| Formula | Space group | System | experimental value | Functional | Volume [Å³ per atom] |
|---|---|---|---|---|---|
| ordered Sc2SSe0.5Te1.5 | Imm2 | - | - | r2SCAN | 24.5 |
| Ta5Mo3 | P4/mmm | - | - | EAM (force field) | 17.0 |
| SnNi5 | Cmmm | (001) plane strained biaxially by +3% | - | PBEsol | 11.9 |
| Sn4Ag2In | C2/m | - | - | PET-OMat-S (machine-learned potential) | 25.9 |
| lead orthosilicate (Pb2SiO4) | Pnma | - | Pb2SiO4 (C2): volume = 16.01 Å³/atom (diffraction) | r2SCAN | 15.4 |
| Al5PtCo4 | P4/mmm | - | - | SG4 | 11.9 |
| GaEr3O | Pm-3m | - | - | PBEsol | 20.1 |
| ZrSiO4 | I41/amd | - | volume = 10.90 Å³/atom (diffraction) | HSE06 | 10.9 |
| Pt2GeSi2 | P63/mmc | - | - | BEEF-vdW | 17.1 |
| rhenium triboride (ReB3) | R-3m | (0001) plane strained biaxially by -1.5% | - | r2SCAN | 8.9 |
| Ni5Fe5Co2 | C2/m | - | - | SevenNet-0 (machine-learned potential) | 11.2 |
| Ni2C | Pnnm | - | - | CHGNet 0.3.0 (machine-learned potential) | 9.6 |
| ZnSr2BaTe4 | P2/m | - | - | MS-PBEl | 38.0 |
| In7PAs4Sb2 | R3m | +3% biaxial strain in the (10-10) plane | - | PBEsol | 30.6 |
| Pt2MoSe5Te | Cm | +1.5% uniaxial strain parallel to [010] | - | r2SCAN+rVV10 | 23.3 |
| ordered In0.875Al0.125N | Amm2 | - | - | r2SCAN | 14.9 |
| B2 CoGa | Pm-3m | - | volume = 11.92 Å³/atom (diffraction) | r2SCAN+rVV10 | 11.4 |
| Mo2Si3 | P-4c2 | - | - | PET-OMat-S (machine-learned potential) | 15.6 |
| LuSbO4 | I41/a | - | - | PBEsol | 12.0 |
| PtRuP | F-43m | - | - | PBEsol | 14.3 |
| C6H12O6Re2S2 | P-1 | P = 2 GPa | C6H12O6Re2S2 (P-1) at ambient pressure: volume = 11.32 Å³/atom (173 K, diffraction) | LDA | 9.4 |
| CsCl-type magnesium oxide | - | P = 12 GPa | MgO (Fm-3m) at ambient pressure: volume = 9.33 Å³/atom (diffraction) | WC | 8.6 |
| Al6Rh5Pt | Cmmm | - | - | r2SCAN | 13.4 |
| InHg2AgS4 | Pmn21 | - | - | PBEsol | 24.6 |
| In2AgLiSe4 | I-4 | (100) plane strained biaxially by +1% | - | PET-MAD-S 1.6 (machine-learned potential) | 27.3 |
| HfTi4S10 | P-3m1 | -1.5% biaxial strain in the (0001) plane | - | rev-vdW-DF2 | 19.1 |
| ordered AgTlS1.5Te0.25Se0.25 | P1 | +1.2% uniaxial strain parallel to [001] | - | SevenNet-0 (machine-learned potential) | 27.9 |
| Xe | P63/mmc | at 2 GPa | - | HSE06+D3 | 49.0 |
| IrBaGeO6 | P312 | - | - | MACE-MPA-0 (machine-learned potential) | 15.3 |
| Mo3WTe8 | Imm2 | -2.4% uniaxial strain along [100] | - | rev-vdW-DF2 | 25.0 |
| Pd6HfGe4 | P-6m2 | - | - | r2SCAN | 15.9 |
| Al6Si5 | R-3c | - | - | PBEsol | 19.1 |